{"compound": "W3MoO12", "space_group": "Pmm2, no. 25", "system": "-0.8% biaxial strain in the (001) plane", "method": "PBE", "volume per atom [Å3/atom]": 14}
{"compound": "SnPbZrTiO6", "space_group": "Imm2, no. 44", "system": "-1.2% biaxial strain in the (001) plane", "method": "r²SCAN", "length of lattice vector a [angstrom]": 5.551, "b lattice parameter [angstrom]": 5.610, "c lattice constant [angstrom]": 8.827, "ρ [g cm⁻³]": 6.777, "mean NN distance [angstrom]": 2.014, "shortest O nearest-neighbour distance [angstrom]": 1.769}
{"compound": "layered Li2MnO3", "system": "+1.5% uniaxial strain along [100]", "method": "LAK", "remark": "not the ground state", "net spin moment [μB/atom]": 0.5}
{"compound": "MgZnTi2O6", "space_group": "Cm", "method": "r²SCAN", "hole effective mass (harmonic mean over directions) [m_0]": 1.394}
{"compound": "CaAl2HfO6", "space_group": "Imm2", "method": "HSE06@PBE", "calculated E_gap [eV]": 6.0}
{"compound": "Al4SnSiO10", "space_group": "Amm2, no. 38", "method": "HSE06@PBE", "calculated E_gap [eV]": 5.5}
{"compound": "HfTaTi2O8", "space_group": "Cmmm, no. 65", "method": "TPSS", "largest local magnetic moment (spin contribution) [μ_B]": 0.416}
{"compound": "W3Se5S", "system": "sheet, +0.5% biaxial strain in its plane", "method": "GFN1-xTB (tight binding)", "calculated E_gap [eV]": 2.0}
{"compound": "SiGe7", "space_group": "Pmm2, no. 25", "method": "PBE", "volume per atom [Å3/atom]": 24}
{"compound": "PbBi6Te10", "space_group": "R-3m, no. 166", "system": "-0.75% biaxial strain in the (0001) plane", "method": "GFN1-xTB (tight binding)", "volume per atom [Å3/atom]": 30, "expt.": "unstrained PbBi6Te10 (R-3m): volume 33.75 Å³/atom (diffraction)"}
{"compound": "Cd5HgSe3Te3", "space_group": "Cm, no. 8", "system": "+1% uniaxial strain along [100]", "method": "Stillinger-Weber (force field)", "strain energy [meV atom⁻¹]": 0.576, "tension-positive uniaxial stress [GPa]": 0.601}
{"compound": "NbMoS4", "space_group": "P-6m2, no. 187", "system": "+1% biaxial strain in the (0001) plane", "method": "PBE+D3(BJ)", "εzz (z normal to the (0001) plane) [%]": -0.221}
{"compound": "Mg3Hf2O7", "space_group": "Cmc2_1, no. 36", "method": "LAK", "calculated Eg (direct) [eV]": 5.510}
{"compound": "ScGaAl2O6", "space_group": "R3, no. 146", "system": "R3 order with 38% unlike pairs", "method": "PBEsol", "ρ [g cm⁻³]": 4.605, "mean NN distance [angstrom]": 1.897, "length of lattice vector a [angstrom]": 4.968, "c lattice constant [angstrom]": 26.78}
{"compound": "L12 ScPt3", "system": "on the lattice of TiPt3", "method": "CHGNet 0.3.0 (machine-learned potential)", "frequency of the lowest Γ-point optical mode (negative values denote imaginary frequencies) [cm-1]": 86.09}
{"compound": "AgAuSn6Bi2", "space_group": "C2, no. 5", "method": "PBEsol", "E_f [eV atom⁻¹]": 0.0}
{"compound": "Eu2Ni12P7", "space_group": "P-6, no. 174", "method": "PBE+U", "length of lattice vector a [angstrom]": 9.129, "c lattice constant [angstrom]": 3.709}
{"compound": "WSTe", "space_group": "R3m, no. 160", "system": "+0.5% biaxial strain in the (0001) plane", "method": "PBE+D3(BJ)", "static k value": 16}
{"compound": "TiVC2", "space_group": "R-3m, no. 166", "method": "PBEsol", "ρλ figure of merit for basal-plane transport [10⁻¹⁶ Ω m²]": 10.88, "ρ0λ along c [10⁻¹⁶ Ω m²]": 10.03}
{"compound": "Ga5InN6", "space_group": "P3m1, no. 156", "method": "PBE", "ρ [g cm⁻³]": 6.089, "mean NN distance [angstrom]": 1.979, "length of lattice vector a [angstrom]": 3.274, "c lattice constant [angstrom]": 16.08, "average In-site bond length (4 nearest neighbors) [angstrom]": 2.119}
{"compound": "Ba4BiSb", "space_group": "I4mm, no. 107", "system": "-2% biaxial strain in the (001) plane", "method": "r²SCAN", "strain energy [meV atom⁻¹]": 5.664, "mean in-plane stress σ∥ (positive = tensile) [GPa]": -0.960}
{"compound": "lutetium orthosilicate", "space_group": "P2_1/c, no. 14", "system": "-1.5% biaxial strain in the (001) plane", "method": "PBE", "conduction-band effective mass [m_0]": 0.50}
{"compound": "PbSrTi2O6", "space_group": "P4/mmm, no. 123", "method": "PBEsol", "calculated Eg (direct) [eV]": 2.029}
{"compound": "MgHgZn2O4", "space_group": "P3m1, no. 156", "method": "PBEsol", "volume per atom [Å3/atom]": 13}
{"compound": "α-gallia", "system": "+1% uniaxial strain along [0001]", "method": "GLLB-SC", "conduction-band effective mass [m_0]": 0.27, "expt.": "Ga2O3 (alpha (corundum, rhombohedral), R-3c): electron mass 0.316 m_e (film, along c, infrared ellipsometry)"}
{"compound": "AgCuIn4", "space_group": "I422, no. 97", "method": "LDA", "E_f [eV atom⁻¹]": 0.0}
{"compound": "InGa3S4", "space_group": "P3m1", "method": "PET-OMAD-S+D3(BJ) (machine-learned potential)", "C44 [GPa]": 12.59, "νH": 0.259}
{"compound": "HfZr2C3", "space_group": "I4/mmm", "method": "PBEsol", "remark": "doubtful: it includes the strain energy of another functional's geometry", "E_f [eV atom⁻¹]": -1.0}
{"compound": "Sc2Se2Te", "system": "isolated sheet", "method": "HSE06", "remark": "doubtful", "valence band maximum below the vacuum level [eV]": 5.8}
{"compound": "PbNi3S4", "space_group": "Pmmm", "method": "PBEsol", "frequency of the lowest Γ-point optical mode (negative values denote imaginary frequencies) [cm-1]": -76.09}
{"compound": "Cu2FeGeSe4", "space_group": "I-42m, no. 121", "method": "r²SCAN", "calculated E_gap [eV]": 0.2}
{"compound": "Zr3Ti3In2C2", "space_group": "P4mm, no. 99", "method": "PBEsol", "D(E) averaged from about 0.2 eV below to about 0.2 eV above EF [states/eV per atom]": 0.664}